According to HSE06@PBE, a neutral Te monovacancy (V_Te) (site 3 of 5) in a sheet of Bi2Sb2STe5 (20-atom supercell) has a computed widest gap near the Fermi level of 0.680 eV and a computed gap between filled and empty levels of 0.680 eV.
Experimentally, undoped Cu2ZnGeS4 (stannite, I-42m) has a band gap of 2.25 eV (300 K, direct). At the DD-PBE0 level, Co substituting for Zn in stannite Cu2ZnGeS4 in I-42m (1 in 4) shows a computed widest gap near the Fermi level of 1.274 eV, a computed gap between filled and empty levels of 1.274 eV, a net spin moment of the cell of 3 μB and a largest spin moment on one atom of 2.357 μB.
According to DFT-PBEsol, YInAl4N6 in Cm has a computed widest gap near the Fermi level of 2.300 eV and a computed gap between filled and empty levels of 2.300 eV.
At the DFT-HSE06 level, Ga replacing In (Ga_In) in ScInMn2O6 in R3, #146 (1/4 substitution) (remark: doubtful) shows a computed widest gap near the Fermi level of 1.019 eV.
At the DFT-HSE06 level, La4NS3Cl3 in P6_3mc, #186 shows a computed widest gap near the Fermi level of 4.044 eV and a computed gap between filled and empty levels of 4.044 eV.
At the vdW-DF-C09 level, Cd replacing Ga (Cd_Ga) (site 2 of 2) in Rb2LiGaF6 in R-3m, #166 (1/4 substitution) shows a computed widest gap near the Fermi level of 5.635 eV and a computed gap between filled and empty levels of 0.000 eV.
According to r²SCAN+D3(BJ), hexagonal Na3P has a computed widest gap near the Fermi level of 0.990 eV and a computed gap between filled and empty levels of 0.990 eV.
According to DFT-HSE06, a neutral Ti vacancy (site 1 of 2) in Zn2Ti3O8 in C2/m (26-atom cell) (remark: doubtful: the cell, or its vacuum, may be too small for this result) has a computed widest gap near the Fermi level of 1.514 eV and a computed gap between filled and empty levels of 1.079 eV.
In experiments on undoped Mg2PN3 (Cmc21), the band gap is 5.3 eV (powder, N K-edge X-ray emission and absorption spectroscopy). According to DFT-HSE06, Sb substituting for Mg in Mg2PN3 in Cmc21 (1 in 16) has a computed widest gap near the Fermi level of 1.455 eV, a computed gap between filled and empty levels of 1.455 eV, a net spin moment of the cell of 1 μB and a largest spin moment on one atom of 0.175 μB.
At the DFT-HSE06 level, a neutral Al monovacancy (V_Al) (next to 4 P) in Al8P6AsSb in Amm2, #38 (32-atom supercell) (remark: doubtful: the run may have ended in a false, metastable or unconverged electronic or spin state) shows a computed widest gap near the Fermi level of 1.166 eV and a computed gap between filled and empty levels of 0.000 eV.
At the PBE0 level, Sr4SnO6 in R-3c, #167 shows a computed widest gap near the Fermi level of 5.447 eV and a computed gap between filled and empty levels of 5.447 eV.
Experiment gives undoped AgInS2 (tetragonal chalcopyrite, I-42d) a band gap of 1.87 eV. According to DFT-HSE06, Cr substituting for Ag in chalcopyrite AgInS2 in I-42d (1 in 8) has a computed widest gap near the Fermi level of 0.520 eV, a computed gap between filled and empty levels of 0.230 eV, a net spin moment of the cell of 5 μB and a largest spin moment on one atom of 4.112 μB.
According to DSH, Nb replacing In (Nb_In) (site 2 of 2) in InVO4-I (1/4 substitution) (remark: doubtful) has a computed widest gap near the Fermi level of 3.728 eV.
At the DFT (LDA) level, a neutral Rb monovacancy (V_Rb) in Rb2CuTaS4 in Fddd, #70 (32-atom supercell) shows a computed widest gap near the Fermi level of 2.346 eV and a computed gap between filled and empty levels of 0.000 eV.
At the MS0 level, CaPdO3 in P6_322, #182 shows a computed widest gap near the Fermi level of 2.440 eV and a computed gap between filled and empty levels of 2.440 eV.
At the DFT-HSE06 level, In replacing Al (In_Al) in CuZn2AlTe4 in I-42m, #121 (1/5 substitution) shows a computed widest gap near the Fermi level of 2.008 eV and a computed gap between filled and empty levels of 2.008 eV.
According to DFT-HSE06, neutral interstitial S (S_i) in RbHS in Cmcm, #63 (24-atom supercell) has a computed widest gap near the Fermi level of 3.839 eV and a computed gap between filled and empty levels of 3.839 eV.
At the N12-SX level, Ti replacing Ta (Ti_Ta) in Li2TaNbO6 in R3, #146 (1/4 substitution) shows a computed widest gap near the Fermi level of 4.171 eV, a net spin moment of the cell of 1 μB and a largest spin moment on one atom of 0.243 μB.
At the GW (G0W0 from r²SCAN) level, Cs2CdNiF6 in Fm-3m, #225 (remark: not the ground state) shows a computed widest gap near the Fermi level of 5.690 eV and a computed gap between filled and empty levels of 5.690 eV.
According to HISS, a neutral He interstitial defect (He_i) in RbHgGaF6 in P312, #149 (27-atom supercell) has a computed widest gap near the Fermi level of 6.233 eV and a computed gap between filled and empty levels of 6.233 eV.
At the WC level, Al2PAs in P-4m2 shows a computed widest gap near the Fermi level of 1.103 eV and a computed gap between filled and empty levels of 1.103 eV.
Experimentally, undoped AgGaS2 (I-42d) has a band gap of 2.76 eV (298 K). At the DFT-HSE06 level, In substituting for Ga in chalcopyrite AgGaS2 in I-42d (25% In) shows a computed widest gap near the Fermi level of 2.015 eV and a computed gap between filled and empty levels of 2.015 eV.
When Mg2GeO4 (spinel, Fd-3m) is measured, the optical gap is 5.1 eV (film, spectroscopic ellipsometry). At the SCAN0 level, a neutral Mg monovacancy (V_Mg) (site 2 of 2) in Mg2GeO4 in R-3, #148 (42-atom supercell) shows a computed widest gap near the Fermi level of 5.976 eV and a computed gap between filled and empty levels of 5.976 eV.
When undoped Ti3Al (P63/mmc) is measured, the band gap is 0 eV (metallic, no gap). At the PBE0 level, Pb replacing Ti (Pb_Ti) in D019 Ti3Al (5.56% Pb-doped) (remark: doubtful) shows a computed widest gap near the Fermi level of 0.717 eV and a computed gap between filled and empty levels of 0.717 eV.
According to r²SCANh, Sc replacing La (Sc_La) (7-fold site) in La5YO9 in P31m, #157 (1/10 substitution) has a computed widest gap near the Fermi level of 4.985 eV and a computed gap between filled and empty levels of 4.985 eV.
At the DFT-PBEsol level, a neutral Br vacancy in CsInBr2 in C2/c (32-atom cell) shows a computed widest gap near the Fermi level of 1.456 eV and a computed gap between filled and empty levels of 0.521 eV.
At the mBEEF level, HfSn3S7Se in R3m shows a computed widest gap near the Fermi level of 1.099 eV and a computed gap between filled and empty levels of 1.099 eV.
Experimentally, undoped SrTa2O6 (orthorhombic, Pnma) has a band gap of 4.4 eV. According to DFT-HSE06, Re replacing Ta (Re_Ta) in alpha-SrTa2O6 (1/8 substitution) has a computed widest gap near the Fermi level of 1.842 eV, a computed gap between filled and empty levels of 1.444 eV and a net spin moment of the cell of 2 μB.
At the HSE06+D3 level, a neutral I monovacancy (V_I) in H6CdI2C2N2O2 in P-1, #2 (30-atom supercell) shows a computed widest gap near the Fermi level of 1.642 eV, a computed gap between filled and empty levels of 1.054 eV, a net spin moment of the cell of 1 μB and a largest spin moment on one atom of 0.308 μB.
At the DFT-PBEsol level, Cu replacing Mg (Cu_Mg) in MgGa2Se2Te2 in P1, #1 (1/5 substitution) shows a computed widest gap near the Fermi level of 1.286 eV and a computed gap between filled and empty levels of 0.000 eV.
When NiO (R-3m) is measured, the band gap is 4.0 eV (powder, O K-edge x-ray emission and absorption) and the ordered moment is 2 μB (rhombohedral, for Ni, neutron diffraction). According to DD-r²SCANH, NiO in R-3m, #166 has a computed widest gap near the Fermi level of 3.110 eV, a computed gap between filled and empty levels of 3.110 eV and a largest spin moment on one atom of 1.622 μB.
At the r²SCAN+D3(BJ)-ATM level, Na substituting for Rb in RbKS in Pnma (1 in 8) shows a computed widest gap near the Fermi level of 2.850 eV and a computed gap between filled and empty levels of 2.850 eV.